DFT results

formula  symmetry  case  observed  functional  remark  electron affinity χ [eV]
Sb$_{2}$S$_{3}$  Pnma  2D sheet, 2 layers thick  -  DFT (LDA)  -  4.34
Hf3S4Se2  -  sheet  -  WC  doubtful  5.02
WMoSeTe$_{3}$  Pm  2D sheet, 2 layers thick  -  DFT (LDA)  doubtful  4.38
CaMg$_{2}$Sb$_{2}$  P$\bar{3}$m1  (0001) surface plane, d$_{slab}$ = 7.5 Å  -  HSE06@PBE  -  2.05
wurtzite InSb  P63mc  (10-10) surface, 12.1 Å film  InSb (F-43m): electron affinity = 4.59 eV  DFT-HSE06  -  3.85
Al$_{6}$P$_{3}$As$_{2}$Sb  C2  (100) surface plane, d$_{slab}$ = 18.0 Å  -  HSE03  -  4.37
4H-SnS2  P63mc  sheet, 3 layers  SnS2 (P-3m1): electron affinity = 4.16 eV (single crystal, 300 K, slight surface contamination, possible band bending, XPS and IPES)  PBE+D3  -  5.37
sphalerite-type CdTe  -  (110) surface plane, d$_{slab}$ = 7.0 Å  CdTe (F-43m): electron affinity = 4.28 eV (p-type)  PBEsol+D3(BJ)  -  3.71
Ga$_{2}$AlAs$_{3}$  Imm2  (100) surface plane, d$_{slab}$ = 10.2 Å  -  DFT-PBE  -  4.22
wurtzite MgTe  -  (10$\bar{1}$0) surface plane, d$_{slab}$ = 4.0 Å  -  DFT-PBEsol  -  2.97
In$_{2}$Ga$_{3}$As$_{5}$  C2  (100) surface plane, d$_{slab}$ = 18.5 Å  -  DFT-PBEsol  -  3.92
Na$_{4}$SnS$_{4}$  P$\bar{4}$2$_{1}$c  (001) surface plane, d$_{slab}$ = 3.5 Å  -  DFT (LDA)  -  3.71
Sb$_{2}$Se$_{2}$Te  -  2D sheet  -  SCAN  -  4.88
MgCl$_{2}$  -  2D sheet  -  PW91  -  2.34
ThCl$_{4}$  I4$_{1}$/amd  (110) surface plane, d$_{slab}$ = 9.0 Å  -  HSE03  -  3.88
In$_{2}$SeS  R3m  2D sheet, 3 layers thick  -  DFT (LDA)  doubtful  4.72